DFT results

Crystal & Space group & System & observed & Theory & Remark & Calculated bandgap energy [eV] \\
\hline
TiMo$_{3}$Ga$_{2}$C$_{2}$ (titanium molybdenum gallium carbide) & #156 & (11$\bar{2}$0)-oriented surface, slab thickness = 4.5 Å & - & HSE06 & - & 0.00 \\
Ti$_{3}$Se$_{4}$ (titanium selenide) & #12 & (010)-oriented surface, slab thickness = 5.2 Å & bulk Ti3Se4 (C2/m): band gap 0 eV (metallic, no gap) & optB88-vdW & - & 0.00 \\
Mg$_{5}$VRh$_{6}$ intermetallic & #65 & (010)-oriented surface, slab thickness = 12.9 Å & - & r2SCAN+rVV10 & - & 0.00 \\
K$_{2}$O$_{4}$PtRb & #119 & (100) facet, 9.5 Å film & - & PBEsol & - & 0.00 \\
Sc$_{5}$Ag$_{4}$In intermetallic & #123 & - & - & HSEsol & - & 0.00 \\
BaRh$_{2}$Si$_{2}$ (barium rhodium silicide) & #14 & (010)-oriented surface, slab thickness = 13.3 Å & - & HSE06 & - & 0.00 \\
(010) ordered Mg$_{0.5}$Zn$_{0.5}$S surface & #62 & slab thickness = 7.3 Å & - & r²SCAN & doubtful: the cells may differ in a second way, such as a distortion that only some of them made, so their differences needn't come from the stated change & 3.41 \\
Fe2Co3Pd3 & P3m1 & (11-20) surface, 4.0 Å film & - & PBEsol & - & 0.00 \\
MgLaPt$_{4}$Al$_{2}$ intermetallic & #166 & (11$\bar{2}$0)-oriented surface, slab thickness = 6.4 Å & - & PBEsol & - & 0.00 \\
Cs2NiCl5 & I4mm & - & - & DD-r2SCANH & - & 2.45 \\
FH$_{2}$K$_{2}$Rb & #139 & (100) facet, 7.9 Å film & - & HSE06 & - & 3.17 \\
(100) LaYSbO$_{2}$ surface & #107 & slab thickness = 3.9 Å & - & HSE12 & - & 0.00 \\